First-principles data

Calculations on the (110) facet of Zr5TaZn4 (P4/mmm, No. 123) (t_film = 7.1 Å) with HSE yield a theoretical bandgap of 0.00 eV.
Calculations on the V_In[0] defect (site 2 of 2) in KYIn2Cl6 (R3, No. 146) (relative to the pure elements, supercell of 30 atoms) with r²SCAN yield a formation energy of 1.10 eV.
Calculations on the Pb_In defect in Ti2NbIn (Fm-3m, No. 225) (1/8 substitution) with GGA-PBEsol yield a substitution energy of 0.27 eV.
With r2SCAN+SOC, we obtain for the (110) facet of CaMgAgGa (F-43m, No. 216) (t_film = 9.8 Å) (remark: doubtful: it includes the strain energy of another functional's geometry) a surface energy σ of 0.70 J/m².
With r2SCAN+D3(BJ), we obtain for the Te_Se[0] defect (site 3 of 8) in Hf4ZrSe8Te2 (P3m1, No. 156) (45-atom host supercell) an average displacement of first-nearest-neighbor atoms away from the defect site of 0.080 Å and a largest host-atom relaxation distance of 0.096 Å.
Calculations on a two-dimensional structure of PdP2S6 (C2, No. 5) (thickness of 2 layers) with v2-sregTM yield an electron affinity (EA) of 5.43 eV.
With r2SCAN+rVV10, we obtain for the V_Se[0] defect (site 3 of 5) in ZrPt3Se5Te3 (P3m1, No. 156) (36-atom host supercell) an electronic DOS in a window of about ±0.4 eV centered on the Fermi energy of 0.333 states/eV per atom.
Calculations on the V_Rh[0] defect (site 1 of 3) in MgY4Rh5 (P4/mmm, No. 123) (relative to the pure elements, supercell of 40 atoms) with r²SCAN yield a formation energy of 1.82 eV.
Calculations on Sr2Ca2MgIn3 (R3m, No. 160) with r²SCAN yield a volume of 31.3 Å³ per atom.
Calculations on the Cr_Mn defect in Mn2Fe4PdNi5 (P2/m, No. 10) (1/4 substitution) with PBEsol+DMFT yield a largest long-lived d-shell local moment in the paramagnetic state of 3.317 Bohr magnetons and a largest instantaneous d-shell moment m_inst of 3.531 Bohr magnetons.
With r²SCAN, we obtain for FeB-type HfSi an electronic DOS in a window of about ±0.2 eV centered on the Fermi energy of 0.198 states/eV per atom.
Calculations on the Sn_Bi defect (site 2 of 2) in IrBi2O6 (Pc, No. 7) (with 12.5% tin) with r²SCAN (remark: doubtful: the cells may differ in a second way, such as a distortion that only some of them made, so their differences needn't come from the stated change) yield a relative change in mean atomic volume of -2.091 %.
Calculations on a two-dimensional structure of Zr2NbSe6 (C2/m, No. 12) (thickness of 2 layers) with r2SCAN+SOC yield an electronic DOS in a window of about ±0.2 eV centered on the Fermi energy of 0.364 states/eV per atom.
Calculations on Zn substituting for Cd (site 1 of 5) in Cd5HgS3Se3 (Cm) (1 in 15) with evGW0@PBEsol yield a theoretical largest energy gap near the Fermi level of 1.072 eV and a theoretical energy gap between occupied and unoccupied states of 1.072 eV.
With r²SCAN, we obtain for the V_As[0] defect (site 1 of 4) in ordered AlP0.5As0.5 (R3m, No. 160) (48-atom host supercell) an average displacement of first-nearest-neighbor atoms away from the defect site of -0.284 Å and a largest host-atom relaxation distance of 0.408 Å.
With HISS, we obtain for the V_Al[0] defect in Ca6ZnAl (C2/m, No. 12) (32-atom host supercell) an electronic DOS in a window of about ±0.4 eV centered on the Fermi energy of 0.682 states/eV per atom.
Calculations on the (10-10) surface of La6RhSn2 (P-62m) (7.3 Å film) with r²SCAN yield a WF of 2.56 eV.
With r2SCAN0, we obtain for the V_Se[0] defect in KAuCdSe2 (P-1, No. 2) (30-atom host supercell) a theoretical largest energy gap near the Fermi level of 3.406 eV and a theoretical energy gap between occupied and unoccupied states of 3.406 eV.
With HSE, we obtain for the V_Al[0] defect in MnAl2 (Fddd, No. 70) (24-atom host supercell) an electronic DOS in a window of about ±0.4 eV centered on the Fermi energy of 0.435 states/eV per atom, a DOS spin polarization near EF of -40.04 %, a net spin magnetic moment per cell of 24.7 Bohr magnetons and a max. atomic spin moment ms of 3.724 Bohr magnetons.
Calculations on TiAgAl2 (I-4m2, No. 119) with GGA-PBEsol yield a volume of 16.0 Å³ per atom.
Calculations on Pt2Cu5 (C2/c, No. 15) with HSE03 yield a theoretical bandgap of 0.00 eV.
Calculations on MgAgInS3 (Cm, No. 8) with HSE yield a theoretical bandgap of 1.77 eV.
With r²SCAN, we obtain for the Sn_Al defect in In7AlAs3Sb5 (P3m1, No. 156) (1/4 substitution) a substitution energy of 0.72 eV.
With AM05, we obtain for the (11-20) facet of Nb2SC MAX phase (t_film = 6.5 Å) an electronic DOS in a window of about ±0.2 eV centered on the Fermi energy of 0.711 states/eV per atom.
Calculations on the Mo_i[0] defect in CaMo6Te6 (P-6, No. 174) (relative to the pure elements, supercell of 26 atoms) with r²SCAN yield a formation energy of 3.43 eV.
Experiment gives undoped SnS2 (4-layer polytype, P63mc) a band gap of 2.22 eV (optical absorption). Calculations on Hf substituting for Sn in 4H-SnS2 (P63mc) (12.5% Hf) with r2SCAN+rVV10 yield a theoretical largest energy gap near the Fermi level of 1.025 eV and a theoretical energy gap between occupied and unoccupied states of 1.025 eV.
Calculations on the (110) surface of MnFeS3 (P21/m) (11.2 Å film) with PBEsol+DMFT yield a largest long-lived d-shell local moment in the paramagnetic state of 3.534 Bohr magnetons and a largest instantaneous d-shell moment m_inst of 3.708 Bohr magnetons.
Calculations on ScPdAg (I4mm) with r²SCAN yield a volume of 17.7 Å³ per atom.
With GGA-PBEsol, we obtain for the Ga_Nb defect in Li3NbO4 (I-43m, No. 217) (1/4 substitution) a net spin magnetic moment per cell of 2 Bohr magnetons and a max. atomic spin moment ms of 0.472 Bohr magnetons.
Calculations on the (100) facet of Ba2MgP2 (Cmc21, No. 36) (t_film = 4.4 Å) with HISS yield a theoretical lowest direct band-gap energy E_dir of 1.688 eV.
With PBEsol+DMFT, we obtain for the Ta_Ga defect in Heusler FeCo2Ga (1/8 substitution) a largest long-lived d-shell local moment in the paramagnetic state of 2.606 Bohr magnetons and a largest instantaneous d-shell moment m_inst of 2.798 Bohr magnetons.
With GGA-PBEsol, we obtain for the (001) surface of Sr5Se4Te (I4/m) (12.6 Å film) a theoretical lowest direct band-gap energy E_dir of 2.013 eV.